Q: What does r2SCAN meta-GGA give for Zr<sub>4</sub>SiC<sub>2</sub> (space group P2<sub>1</sub>/m, No. 11)?
A: The density of states within about 0.4 eV of the Fermi level is 0.455 states/eV per atom.

Q: What does r2SCAN meta-GGA give for the (001) face of β-rubidium silanide (13.2 Å thick film)?
A: The surface energy is 0.19 J/m².

Q: What does DFT (PBEsol) give for a neutral Ti vacancy (site 1 of 2) in Ti4Zr2C5 (space group R-3m) (33-atom cell, from the pure elements)?
A: The defect formation energy is 4.47 eV.

Task: estimate the r2SCAN meta-GGA result for a v<sub>V</sub> (q = 0) center in ZrVF<sub>6</sub> (space group I4/mmm, No. 139) (supercell size: 32 atoms).
Answer: net spin moment of the cell 2.956 μB and largest spin moment on one atom 2.276 μB

Q: What does HSEsol give for a Zr<sub>Sn</sub> (q = 0) center (site 3 of 5) in ScZr<sub>4</sub>Ni<sub>5</sub>Sn<sub>5</sub> (space group R3m, No. 160) (supercell size: 45 atoms) (remark: doubtful: the average over energy may be far from the value at the Fermi level itself, and can even change the other way)?
A: The density of states within about 0.4 eV of the Fermi level is 0.277 states/eV per atom.

Q: What does DFT (PBEsol) give for a neutral Mo interstitial in Mo2Ge3 (space group C2/m) (30-atom cell, Mo-rich)?
A: The defect formation energy is 0.18 eV.

Q: What does r2SCAN meta-GGA give for a neutral Zr vacancy (next to 6 Se) in ZrPtSe2Te2 (space group P3m1) (36-atom cell)?
A: The density of states within about 0.4 eV of the Fermi level is 0.321 states/eV per atom.

Task: estimate the sX-LDA result for the (100) surface of CsAg3Se2 (space group C2/m) (15.2 Å film).
Answer: calculated band gap 0.79 eV

Q: What does SevenNet-0+D3(BJ) (machine-learned potential) give for a Se<sub>O</sub> center (next to 1 Ge and 1 Si) in GeSiN<sub>2</sub>O (space group Pc, No. 7) (1/8 substitution)?
A: The substitution energy is 4.64 eV.

Q: What does HISS give for the (001) face of LaRhGe<sub>2</sub> (space group Cmcm, No. 63) (4.3 Å thick film)?
A: The density of states within about 0.2 eV of the Fermi level is 0.639 states/eV per atom.

Q: What does r2SCAN meta-GGA give for the (010) face of Na<sub>2</sub>Cu<sub>2</sub>CrTe<sub>4</sub> (space group C2/m, No. 12) (4.0 Å thick film)?
A: The work function is 5.15 eV.

Task: estimate the MACE-MPA-0 (machine-learned potential) result for SrZrPd<sub>2</sub> (space group P4/mmm, No. 123).
Answer: energy of formation -0.60 eV per atom

Q: What does HSE06 hybrid DFT give for ordered Cs<sub>0.75</sub>Rb<sub>0.25</sub>ScS<sub>2</sub> (space group R3m, No. 160)?
A: The energy of mixing from CsScS2 and RbScS2 in the R3m structure is 3.324 meV/atom.

Q: What does optPBE-vdW give for a V<sub>Au</sub> (q = 0) center (site 5 of 5) in Au<sub>5</sub>In<sub>6</sub>Sb<sub>4</sub> (space group P1, No. 1) (supercell size: 30 atoms)?
A: The density of states within about 0.4 eV of the Fermi level is 0.411 states/eV per atom.

Task: estimate the DFT (PBEsol) result for the (110) surface of MgTi4Rh5 (space group P4/mmm) (8.8 Å film).
Answer: density of states within about 0.2 eV of the Fermi level 0.613 states/eV per atom

Task: estimate the HSE06 hybrid DFT result for a Zr<sub>Al</sub> (q = 0) center in ZrAgAl (space group P31m, No. 157) (supercell size: 27 atoms).
Answer: density of states within about 0.4 eV of the Fermi level 0.530 states/eV per atom

Task: estimate the SevenNet-0 (machine-learned potential) result for SrZrO<sub>3</sub> (SZO) (space group Pmc2<sub>1</sub>, No. 26).
Answer: energy of formation -3.26 eV per atom
In experiments on SrZrO3 (orthorhombic perovskite, Pnma), the formation enthalpy is -1768 kJ/mol, or -3.664 eV/atom (powder, 298.15 K, emf third-law analysis combined with binary oxide data).

Task: estimate the HSE06 hybrid DFT result for Ba<sub>2</sub>ZrSnO<sub>6</sub> (space group Fm-3m, No. 225).
Answer: calculated widest gap near the Fermi level 5.931 eV and calculated gap between filled and empty levels 5.931 eV
In experiments on BaZr0.5Sn0.5O3 (alloy, Pm-3m), the band gap is 4.2 eV (UV-vis diffuse reflectance at room temperature).

Q: What does r²SCAN+SOC give for Ta10Ga6C (space group P-31m)?
A: The density of states within about 0.4 eV of the Fermi level is 0.429 states/eV per atom.

Task: estimate the HSE06 hybrid DFT result for Re substituting for Sc in Sc2C (space group P-3m1) (1 in 18).
Answer: density of states within about 0.4 eV of the Fermi level 0.496 states/eV per atom

Q: What does SCAN give for the (010) face of Mg<sub>6</sub>SSe<sub>5</sub> (space group C2/m, No. 12) (17.2 Å thick film)?
A: The calculated band gap is 1.70 eV.

Task: estimate the HSE06 hybrid DFT result for the (001) surface of MnPd4 (space group I4/m) (5.9 Å film) (remark: not the ground state).
Answer: density of states within about 0.2 eV of the Fermi level 0.363 states/eV per atom, spin polarisation near the Fermi level 21.91 % and largest spin moment on one atom 4.518 μB

Task: estimate the r2SCAN meta-GGA result for the (110) face of HfV<sub>2</sub>O<sub>6</sub> (space group C2/m, No. 12) (12.9 Å thick film).
Answer: calculated band gap 0.80 eV

Q: What does r2SCAN meta-GGA give for Pb substituting for In (site 2 of 2) in Sc12ZnIn3 (space group P4/mmm) (1 in 6)?
A: The density of states within about 0.4 eV of the Fermi level is 1.399 states/eV per atom.